According to DFT-PBE, the (11-20) surface plane of ordered Zr<sub>0.5</sub>Ti<sub>0.5</sub>N in R-3m, No. 166 (d<sub>slab</sub> = 4.7 Å) has a work function of 3.0 eV.

At the DFT-PBE level, Ga replacing Al (Ga<sub>Al</sub>) in chalcopyrite CuAlS<sub>2</sub> (site fraction 1/8) shows a substitution energy E<sub>sub</sub> of 1.0 eV.

According to WC, the (001) surface plane of rock-salt BaO (d<sub>slab</sub> = 8.2 Å) has an ionization energy of 2.4 eV. In the lab, BaO (Fm-3m) shows an ionisation energy of 5 eV (photoemission threshold).

According to DFT-r2SCAN, HfSiC<sub>2</sub> in R3m, No. 160 has a volume of 13 Å^3/atom.

According to HSE06@PBE, an isolated sheet of Ge<sub>2</sub>CO<sub>2</sub> in I-4m2, No. 119 (2L) has an EA of 5.6 eV.

At the DFT (LDA) level, an isolated sheet of ordered InTe<sub>0.5</sub>Se<sub>0.5</sub> in Cm, No. 8 (2L) shows an EA of 4.7 eV.

At the DFT-PBEsol level, a neutral H interstitial (H<sub>i</sub>) in β-Ta<sub>2</sub>N (27-site supercell) shows a density of states N(E) averaged over approximately E<sub>F</sub> ± 0.4 eV of 0.377 states/eV per atom.

According to HSE06@PBE, the (100) surface plane of GaAl<sub>2</sub>Sb<sub>2</sub>As in Imm2, No. 44 (d<sub>slab</sub> = 4.3 Å) has an EA of 3.4 eV.

At the r2SCAN+rVV10 level, MgCd<sub>2</sub>ZnS<sub>2</sub>O<sub>2</sub> in Amm2, No. 38 shows a volume of 19 Å^3/atom.

According to PBE+rVV10L, Bi substituting for Zr in a sheet of ZrSe2 (1 in 12) (remark: doubtful: it includes the strain energy of another functional's geometry) has a substitution energy E<sub>sub</sub> of 3.7 eV.

According to DFT (LDA), Ge replacing Ga (Ge<sub>Ga</sub>) in h-GaTe (site fraction 1/16) (remark: doubtful: it includes the strain energy of another functional's geometry) has a substitution energy E<sub>sub</sub> of 1.1 eV.

According to DFT-PBEsol, Ti substituting for Hf in MgHfB4 in Pmmm (25% Ti) has a density of states N(E) averaged over approximately E<sub>F</sub> ± 0.4 eV of 0.232 states/eV per atom.

According to r2SCAN+rVV10, chalcostibite CuSbS2 in Pnma has a calculated VBM–CBM gap of 1.0 eV. Measurements on CuSbS2 (Pnma) find a band gap of 1.5 eV (direct, p-type).

According to DFT-PBEsol, a neutral vacancy on the S sublattice (V<sub>S</sub>) in a sheet of GaS (S-rich environment, 36 atoms per supercell) has a defect formation energy of 2.8 eV.

At the DFT (LDA) level, the (10-11) surface plane of rhombohedral Sb in R-3m, No. 166 (d<sub>slab</sub> = 10.8 Å) (remark: doubtful) shows a density of states N(E) averaged over approximately E<sub>F</sub> ± 0.2 eV of 0.092 states/eV per atom.

According to WC, Al<sub>5</sub>InPAs<sub>5</sub> in Pm, No. 6 (remark: doubtful: it includes the strain energy of another functional's geometry) has a mixing energy relative to In<sub>6</sub>PAs<sub>5</sub> and Al<sub>6</sub>PAs<sub>5</sub> in the Pm structure of 11.58 meV per atom.

According to DFT-PBE, the (11-20) surface plane of ordered Cd<sub>0.5</sub>Hg<sub>0.5</sub>S in P3m1, No. 156 (d<sub>slab</sub> = 8.3 Å) has an EA of 4.5 eV.

At the SevenNet-0 (machine-learned potential) level, the (100) surface plane of NbS<sub>2</sub> in P4<sub>2</sub>/mnm, No. 136 (d<sub>slab</sub> = 12.0 Å) shows a specific surface energy of 0.0 J m-2.

At the DFT (LDA) level, Cs<sub>2</sub>PbSnI<sub>6</sub> in Pmc2<sub>1</sub>, No. 26 shows an E<sub>form</sub> of -1.3 eV atom⁻¹.

According to DFT-PBEsol, the (010) surface plane of NbW<sub>2</sub>Mo<sub>2</sub> in Fmmm, No. 69 (d<sub>slab</sub> = 4.5 Å) has an average nearest-neighbor distance ⟨d<sub>NN</sub>⟩ of 2.559 Å, a distance between the top and bottom atomic planes of the slab of 2.398 Å and a shortest interatomic distance d<sub>min</sub> of 2.486 Å.

According to DFT-PBE, K2ClBr in P4/mmm has a volume of 35 Å^3/atom.

At the DFT-PBE level, the (100) surface of Ti2WSi6 in C2/m (8.1 Å film) shows a density of states N(E) averaged over approximately E<sub>F</sub> ± 0.2 eV of 0.460 states/eV per atom.

At the r2SCAN+rVV10 level, ullmannite-type PdSbSe shows a calculated VBM–CBM gap of 0.0 eV. In the lab, PdSbSe (phase not stated) shows a band gap of 0 eV (a metal, no gap).

According to DFT-PBE, Ga<sub>4</sub>AlAs<sub>2</sub>PSb<sub>2</sub> in Cm, No. 8 has a volume of 25 Å^3/atom.

At the DFT-PBE level, CsRbPb<sub>2</sub>Sn<sub>2</sub>O<sub>7</sub> in P3, No. 143 (remark: doubtful: it includes the strain energy of another functional's geometry) shows a mixing energy relative to Cs<sub>2</sub>Pb<sub>2</sub>Sn<sub>2</sub>O<sub>7</sub> and Rb<sub>2</sub>Pb<sub>2</sub>Sn<sub>2</sub>O<sub>7</sub> in the P-3 structure of 0.991 meV per atom.

According to PET-OMAD-S (machine-learned potential), a neutral Se vacancy (site 3 of 3) in HfSeTe in P3m1 (36-atom cell, from the pure elements) (remark: doubtful: it includes the strain energy of another functional's geometry) has a defect formation energy of 3.7 eV.

According to rVV10, an isolated sheet of graphite (C) in P6<sub>3</sub>/mmc, No. 194 (3L) has a work function of 4.3 eV. As measured, C (bilayer graphene, P63/mmc) has a work function of 4.69 eV (few layers, 2 layers, 300 K, scanning Kelvin probe microscopy).

According to DFT (LDA), a neutral vacancy on the I sublattice (V<sub>I</sub>) in LaOI in P4/nmm, No. 129 (24-site supercell) has a calculated maximum bandgap in the neighbourhood of the Fermi energy of 2.550 eV and a calculated ε(lowest unoccupied) − ε(highest occupied) of 0.000 eV. Measurements on undoped LaOI (P4/nmm) find a band gap of 4.82 eV (powder, diffuse reflectance).

At the DFT-r2SCAN level, the (100) surface plane of LuNi<sub>2</sub>B<sub>2</sub>C in I4/mmm, No. 139 (d<sub>slab</sub> = 3.5 Å) shows a density of states N(E) averaged over approximately E<sub>F</sub> ± 0.2 eV of 0.510 states/eV per atom.

At the DFT-PBEsol level, NiO in Fm-3m (remark: not the ground state) shows a volume of 9 Å^3/atom. Experiment gives NiO (Fm-3m) a volume of 9.11 Å³/atom (diffraction).

At the DFT-PBEsol level, the (100) surface plane of Hf<sub>2</sub>TiN<sub>3</sub> in C2/m, No. 12 (d<sub>slab</sub> = 13.2 Å) shows a calculated VBM–CBM gap of 0.0 eV.

At the PET-OMAD-S (machine-learned potential) level, CsRbAg<sub>4</sub>I<sub>6</sub> in Amm2, No. 38 shows an E<sub>form</sub> of -0.8 eV atom⁻¹.